Simulation summary

DFT (LDA) run on AgCuCdSnSeS3 [P1], +1.5% biaxial strain in the (010) plane finished: E_strained − E_unstrained = 2.236 meV/atom, mean in-plane normal stress in the tension-positive convention = 1.070 GPa
DFT-r2SCAN run on RbKSe [P42/mmc] finished: theoretical density = 2.759 g cm⁻³, avg. NN distance rNN = 3.414 angstrom, lattice parameter along the a axis = 5.577 angstrom, c-axis lattice parameter = 7.877 angstrom, Se-site bond length averaged over the 8 nearest neighbours = 3.414 angstrom
DFT-HSE06 run on Sr2SiO4 [Fddd] finished: computed lowest direct bandgap = 5.926 eV, Voigt–Reuss–Hill shear modulus = 33.71 GPa, Young's modulus E in the Hill approximation = 89.90 GPa, polycrystalline Poisson's ratio ν (Hill average) = 0.334, isotropic aggregate VP = 5.675 km s⁻¹, transverse wave speed cT in a polycrystalline solid = 2.836 km s⁻¹
OFR2 run on Ti2InN [P63/mmc] finished: atomic volume = 14.1 Å^3/atom
DFT-r2SCAN run on AsGaInP [P3m1] finished: Voigt–Reuss–Hill shear modulus = 39.09 GPa, Young's modulus E in the Hill approximation = 98.76 GPa, elastic stiffness c11 = 124.9 GPa, elastic stiffness c12 = 46.46 GPa, elastic stiffness c13 = 32.30 GPa
PET-MAD-S 1.6 (machine-learned potential) run on intermetallic TiMo2Ru [Immm] finished: frequency of the lowest Γ-point optical mode (negative values denote imaginary frequencies) = 120.9 cm^-1
DFT-r2SCAN run on intermetallic BaAuGa2Al [I-4m2] finished: theoretical density = 7.396 g cm⁻³, avg. NN distance rNN = 2.821 angstrom, lattice parameter along the a axis = 4.461 angstrom, c-axis lattice parameter = 11.30 angstrom, Au-site bond length averaged over the 4 nearest neighbours = 2.667 angstrom
SG4 run on LiCd2GaS4 (lithium cadmium gallium sulfide) [I-42m] finished: ε∞ (isotropic average) = 5.473, polarization-averaged long-wavelength refractive index = 2.339, double refraction (ne − no) = 0.042
BEEF-vdW run on intermetallic Ag2ZnSn [Cmmm] finished: N(E) within ~0.2 eV of EF = 0.337 states/eV per atom
optPBE-vdW run on SrMgZn2 [Amm2] finished: formation enthalpy = -0.18 eV/atom
DFT-PBEsol run on coesite (SiO2) [C2/c], -1.2% biaxial strain in the (100) plane (remark: without LO-TO splitting) finished: highest-frequency Γ mode without LO–TO splitting = 1219 cm^-1; vs experiment: unstrained SiO2 (rutile (stishovite), P42/mnm): highest zone-centre phonon = 967 cm⁻¹ (Raman scattering)
optB86b-vdW run on PTeS2 [P1] finished: effective mass of electrons = 0.37 mₑ